First-principles data

TaNb₅N₆ (Cm, #8) (+3% biaxial strain parallel to (001), zero out-of-plane strain) was studied in PBE, where its density of states within about 0.4 eV of the Fermi level equals 0.218 states/eV per atom, its energy relative to the unstrained cell equals 41.21 meV/atom and its mean in-plane stress, positive in tension equals 19.62 GPa.
BiGaPSb (Pmm2, #25) was studied in PBEsol, where its density of states within about 0.2 eV of the Fermi level equals 0.380 states/eV per atom and its mean Fermi velocity equals 5.286 10⁵ m/s.
Within PBEsol, In₂AuSb (F4̄3m, #216) (remark: without LO-TO splitting) is found to have a highest zone-center phonon frequency of 102 cm-1.
In the lab, PtBi2 (Pa-3) shows a volume of 25.09 Å³/atom (diffraction). gamma-PtBi₂ was studied in SevenNet-l3i5 (machine-learned potential), where its volume equals 27 Å³/atom.
Within PBEsol, Au₆CdZrSe₆ (R3, #146) (at 4 GPa) is found to have a lattice constant a of 7.167 Å, a density of 10.68 g/cm³, a mean distance to the nearest neighbour of 2.583 Å, a shortest distance from Zr to its first shell of neighbours of 2.674 Å, a longest distance from Zr to its first shell of neighbours of 3.005 Å and a change in volume of -14.80 %.
Within MACE-MPA-0 (machine-learned potential), CdPbSeTe (P3m1, #156) (cell parameters taken from CdHgSeTe) is found to have a lowest optical phonon at the zone centre (negative if imaginary) of -27.40 cm⁻¹.
Within rSCAN, dhcp Al is found to have a density of states within about 0.2 eV of the Fermi level of 0.368 states/eV per atom and a mean Fermi velocity of 13.40 10⁵ m/s.
Within MACE-MPA-0 (machine-learned potential), Cu₂ScGaO₄ (P3̄m1, #164) is found to have a formation energy of -2.0 eV/atom.
Within PBE, Bi₂FeAlO₆ (R3, #146) (remark: not the ground state) is found to have a formation energy of -1.6 eV/atom.
ordered MgSe₀.₂₅Te₀.₇₅ (P6̄m2, #187) was studied in PBEsol, where its volume equals 24 Å³/atom.
In experiments on unstrained CuI (γ, F-43m), the hole mass is 1.4 m_e. Within GLLB-SC, CuI (P3m1, #156) ((0001) plane strained biaxially by -1%) is found to have a hole mass (harmonic mean over directions) of 0.585 m_e.
Within r2SCAN, Ta₅NbN₆ (Cm, #8) is found to have a formation energy of -1.4 eV/atom.
YMn3Nb3Ge6 (P6mm) (+1.6% biaxial strain in the (0001) plane) was studied in MACE-MPA-0 (machine-learned potential), where its volume equals 18 Å³/atom.
RhCo (P4/mmm, #123) was studied in SevenNet-l3i5 (machine-learned potential), where its volume equals 13 Å³/atom.
WNbAlN₃ (P6̄, #174) was studied in PBE, where its density of states within about 0.4 eV of the Fermi level equals 0.266 states/eV per atom.
GeSb₂Se₄ (R3̄m, #166) ((0001) plane strained biaxially by +0.75%) was studied in PBEsol, where its lattice constant a equals 3.885 Å, its lattice constant c equals 37.76 Å, its density equals 6.381 g/cm³, its mean distance to the nearest neighbour equals 2.756 Å, its shortest distance from Sb to its first shell of neighbours equals 2.804 Å and its longest distance from Sb to its first shell of neighbours equals 2.804 Å.